Simulation summary

| compound | space group | experiment | functional | remark | result |
|---|---|---|---|---|---|
| monoclinic Na₂ZnBe₂O₄ | Cm | - | AFQMC on cohesion (against r2SCAN) | - | correction by AFQMC to the cohesive energy -0.06 eV per atom |
| triclinic AuVCl₆ | P1̄ | - | r2SCAN+U+rVV10 | - | density 3.49 g/cm³; energy above competing phases 36 meV/atom |
| hexagonal Y₂NiAs₂ | P6₃/mmc | - | DFT-r2SCAN | - | formation energy -1.42 eV/atom |
| hexagonal BeCdSn₂As₂ | P6₃mc | - | r2SCAN+rVV10 | - | density 5.31 g/cm³; energy above competing phases 277 meV/atom; cohesive energy 2.94 eV/atom; states at Fermi level 0.12 per eV per atom |
| orthorhombic Na₂RuO₄ | Fddd | - | DFT-r2SCAN | - | formation energy -1.41 eV/atom |
| SmCoGe | P4/nmm | - | DFT-r2SCAN | 4f moments left out | largest atomic moment 1.47 μB; magnetisation 0.00 T; size of the spin polarisation at Fermi level 0.00 %; lead of parallel spins over the best other order -37 meV per magnetic atom |
| monoclinic InV₃O₈ | C2 | - | r2SCAN+U | - | largest atomic moment 1.48 μB; magnetisation 0.00 T; lead of parallel spins over the best other order -5 meV per magnetic atom |
| tetragonal BaFeZnAs₂ | P4/nmm | - | revTPSS | - | largest atomic moment 2.28 μB; magnetisation 0.00 T; size of the spin polarisation at Fermi level 0.00 %; lead of parallel spins over the best other order -162 meV per magnetic atom |
| monoclinic Bi₂Sn₂O₅ | P2₁ | - | r2SCAN+rVV10 | - | density 7.93 g/cm³; energy above competing phases 61 meV/atom; cohesive energy 4.42 eV/atom |
| tetragonal Co₂NiPd | P4/mmm | - | DFT-r2SCAN | - | net magnetic moment 1.25 μB/atom |
| Ba(VO)2(AsO4)2 | Cc | - | r2SCAN+U | - | volume 13.1 Å³/atom |
| rhombohedral Lu₃RhO₆ | R3̄ | - | r2SCAN+rVV10 | - | formation energy -3.15 eV/atom |
| Cs6MgTl6Sn6 | R-3 | - | DFT-HSE06 | - | calculated band gap 1.13 eV |
| orthorhombic Zn₃InBi₃ | C222 | - | r2SCAN+rVV10 | - | volume 29.3 Å³/atom |
| tetragonal MnZn₂As₂ | P4₂/nmc | - | DFT-r2SCAN | - | formation energy -0.27 eV/atom |
| rhombohedral Y₃O₃TeCl | R3m | - | DFT-HSE06 | - | calculated band gap 1.59 eV |
| tetragonal NbFe₂Au₇ | P4/nmm | - | DFT-r2SCAN | - | density 16.05 g/cm³; energy above competing phases 33 meV/atom; cohesive energy 3.99 eV/atom; states at Fermi level 0.44 per eV per atom |
| monoclinic Si₆B₇P₇H₃₆ | P2 | - | DFT-r2SCAN | - | volume 24.4 Å³/atom |
| cubic Ba₂CePtO₆ | Fm3̄m | volume = 14.86 Å³/atom (diffraction) | DFT-HSE06 | - | volume 14.8 Å³/atom |
| rhombohedral Mn₃Co₂(202̄5) surface | R3̄m | - | DFT-r2SCAN | - | surface energy 2.12 J/m2 |
| rhombohedral MnPdF₄ | R3̄ | - | r2SCAN+U+rVV10 | - | net magnetic moment 0.00 μB/atom |
| LiCo(PO4)(OH) | P-1 | - | r2SCAN+U | - | net magnetic moment 0.00 μB/atom |
| hexagonal LaPd₅(202̄1) surface | P6/mmm | - | DFT-r2SCAN | - | surface energy 1.43 J/m2 |
| monoclinic BiPtRhIrO₆ | P2/m | - | DFT-r2SCAN | - | shear modulus 80 GPa; Young's modulus 214 GPa |
| cubic AgGeF₃ | P2₁3 | - | DFT-r2SCAN | - | formation energy -1.91 eV/atom |
| orthorhombic LiCoBr₂F | Ibam | - | r2SCAN+U | - | net magnetic moment 0.00 μB/atom |
| tetragonal HfTiMnC | I4mm | - | DFT-r2SCAN | - | density 8.64 g/cm³; energy above competing phases 111 meV/atom; cohesive energy 6.00 eV/atom; states at Fermi level 0.54 per eV per atom |
| monoclinic Bi₂WO₇ | Cc | - | r2SCAN+rVV10 | - | formation energy -1.51 eV/atom |
| monoclinic (SCl₃)(ICl₄) | P2₁/c | - | rev-vdW-DF2 | - | formation energy -0.36 eV/atom |
| monoclinic Pt₂TiSiS₆ | C2/m | - | r2SCAN+rVV10 | - | volume 20.7 Å³/atom |
| monoclinic AuF₄ | P2₁/c | - | r2SCAN+rVV10 | - | volume 13.1 Å³/atom |
| trigonal LaCuZrN₂ | P3m1 | - | DFT-r2SCAN | - | net magnetic moment 0.00 μB/atom |